NaMoSbO5 (P21/c): theory against experiment

Volume: calculated: r2SCAN meta-GGA 16.05 Å³/atom | lab: 15.97 Å³/atom (diffraction)